Calculated properties

ZrTiSi₂ [P2₁/m] (2/2 SL) was studied in PET-OMat-S (machine-learned potential), where its ΔH_f equals -0.8 eV per atom. A two-dimensional crystal of PbI₂ (bilayer, parallel stacking, I over I) was studied in r2SCAN+D3(BJ), where its electron affinity χ equals 3.6 eV. MnP [Pnma] was studied in PBEsol, where its density of states within about 0.4 eV of the Fermi energy equals 0.710 states/eV per atom, its spin polarization P close to the Fermi level equals -16.96 % and its maximum local spin moment equals 1.334 Bohr magnetons. Measurements on it find an ordered moment of 1.29 μB (for Mn). Within LDA (VWN), CoPtCu [Imm2] is found to have a total magnetic moment per atom of 0.7 Bohr magnetons per atom. Pd was studied in PBE, where its density equals 11.56 g cm⁻³, its mean nearest-neighbor separation equals 2.786 Å, its lattice parameter along the a axis equals 3.939 Å and its avg. distance from Pd to its 12 NNs equals 2.786 Å. Measurements on it find a density of 12 g/cm³ (near STP) and a = 3.89 Å (cubic). Within PBEsol, HfZrTi₂O₈ [P2₁] (2/2 SL) is found to have a density of 6.103 g cm⁻³, a mean nearest-neighbor separation of 1.952 Å, a lattice parameter along the a axis of 5.619 Å, a b lattice parameter of 5.072 Å, a c of 9.423 Å and a conventional unit-cell parameter β of 90.01 degrees. Within LDA, Co₂AgZn [C2/m] is found to have an atomic volume of 12 Å³ per atom. Within PBE+D3(BJ), a two-dimensional crystal of Sb₂SeTe₂ (bilayer, one layer rotated by 180°, Se over deeper-lying Te) is found to have a bilayer E_bind per unit area of 0.416 J/m^2. Within PBEsol, CuTaO₃ [R-3c] is found to have a Hill shear modulus of 55.25 GPa, an E_VRH of 153.8 GPa, a C11 of 364.4 GPa, a C12 of 204.0 GPa, a C13 of 181.7 GPa and a C33 of 291.5 GPa. Within PBE+D3(BJ), ZnSnO₂ [P4mm] (3/3 SL) is found to have a density of 5.712 g cm⁻³, a mean nearest-neighbor separation of 2.115 Å, a lattice parameter along the a axis of 3.917 Å, a c of 12.29 Å, an avg. distance from Sn to its 4 NNs of 2.261 Å and an avg. distance from Zn to its 4 NNs of 2.009 Å. Within PBE, NiPdGeSi [Pm] (1/1 SL) is found to have a density of states within about 0.4 eV of the Fermi energy of 0.323 states/eV per atom. InGa2AlO6 [R3] was studied in LDA, where its ΔH_f equals -2.4 eV per atom.